According to HSE06, Pb2SnS3 (P21/m) has a calculated electronic band gap of 0.24 eV.
At the GGA-PBEsol level, KBrCl2 (R-3m) shows a formation energy from the elements of -1.11 eV atom⁻¹.
According to BEEF-vdW, Sn3TeSe5 (P3m1) has an electronic density of states near the Fermi level (within about 0.2 eV) of 0.175 states/eV per atom.
At the r2SCAN+D3(BJ) level, AgCuSi (F-43m) shows an electronic density of states near the Fermi level (within about 0.2 eV) of 0.361 states/eV per atom and a Fermi velocity averaged over the Fermi surface of 11.29 10⁵ m/s.
According to r²SCAN, WInO4 (P21/c) has a volume per atom of 12.1 Å³ per atom.
At the PBEsol+DMFT level, MgTiPd2 (Fm-3m) (on the lattice of MgHfPd2) shows a largest lasting magnetic moment of any d shell in the paramagnetic regime of 0.521 Bohr magnetons, an instantaneous d-shell moment (maximum over sites) of 1.734 Bohr magnetons and a quasiparticle mass enhancement of 1.357.
According to DD-RSH-CAM, Ga5Al3N8 (P3m1) has a calculated electronic band gap of 4.44 eV.
At the HSE12s level, dhcp palladium (+1.6% uniaxial deformation along [11-20]) shows an electronic density of states near the Fermi level (within about 0.2 eV) of 1.066 states/eV per atom, a Fermi velocity averaged over the Fermi surface of 4.232 10⁵ m/s, an energy difference ΔE with respect to the unstrained lattice of -19.80 meV per atom and a σ_uniaxial (tensile > 0) of -3.464 GPa.
At the rVV10 level, HgCl2 (mercury(II) chloride) (P3m1) shows a calculated lowest direct bandgap of 1.736 eV. When HgCl2 (Pnma) is measured, the band gap is 4.4 eV.
At the HSE06 level, Au3In (Pmmn) (remark: without LO-TO splitting) shows a highest optical phonon frequency at Γ of 149 cm⁻¹.
At the HISS level, AgYSSe (R3m) (remark: without LO-TO splitting) shows a highest optical phonon frequency at Γ of 251 cm⁻¹.
According to GGA-PBEsol, TlInO2 (R-3m) has a volume per atom of 15.3 Å³ per atom.
According to PET-OMat-S+D3(BJ) (machine-learned potential), In3Al2P2As3 (R3m) (biaxially strained by -1% in the (0001) plane) (remark: without LO-TO splitting) has a highest optical phonon frequency at Γ of 440 cm⁻¹.
According to MACE-MPA-0 (machine-learned potential), CsRbNa2Ti2O6 (Amm2) (+1.2% uniaxial deformation along [100]) has an energy difference ΔE with respect to the unstrained lattice of 1.309 meV per atom and a σ_uniaxial (tensile > 0) of 2.167 GPa.
At the LDA level, HgMg4SSe4 (R3m) (remark: doubtful: it includes the strain energy of another functional's geometry) shows a formation energy from the elements of -1.06 eV atom⁻¹.
At the r2SCAN-L level, Ti2WIn (P4/mmm) shows an electronic density of states near the Fermi level (within about 0.2 eV) of 0.635 states/eV per atom and a Fermi velocity averaged over the Fermi surface of 3.370 10⁵ m/s.
At the HSE06+D3(BJ) level, ZrMo2O8 (C2/m) (+2.25% shear strain between [100] and [010]) shows a calculated electronic band gap of 4.70 eV.
According to GGA-PBEsol, Au4Si (I-42m) (uniaxial ε_[110] = -4.5%, ε⊥ = 0) (remark: without LO-TO splitting) has a highest optical phonon frequency at Γ of 363 cm⁻¹.
According to GGA-PBEsol, WRh5Al4 (P4/mmm) has a single-crystal elastic constant C33 of 342.9 GPa, a single-crystal elastic constant C44 of 146.0 GPa, an isotropic Poisson ratio (VRH) of 0.269, a longitudinal acoustic velocity (polycrystalline average) of 6.346 km s⁻¹, a transverse elastic wave velocity in the polycrystal of 3.567 km s⁻¹ and a Debye characteristic temperature from elastic data of 498.0 K.
According to GGA-PBEsol, Ta2Zr3 (Fmmm) (in the Ta2Nb3 lattice) (remark: without LO-TO splitting) has a highest optical phonon frequency at Γ of 180 cm⁻¹.
According to HSE06, CdZn3O4 (R-3m) (in the MgZn3O4 lattice) has a calculated lowest direct bandgap of 2.373 eV. Experimentally, CdZn3O4 (alloy, P63mc) has a band gap of 2.46 eV (film, near-band-edge luminescence).
According to GGA-PBEsol, SnSi7 (P3m1) has a calculated electronic band gap of 0.00 eV.
According to PET-OMat-S (machine-learned potential), Pb3Sn3S4Se2 (P3m1) (+2% uniaxial deformation along [0001]) has a lowest Γ-point phonon frequency excluding acoustic modes (imaginary reported as negative) of 23.39 cm⁻¹.
According to TM, Au2RuBr6 (R-3) (in the Ag2RuBr6 lattice) has a calculated electronic band gap of 0.00 eV.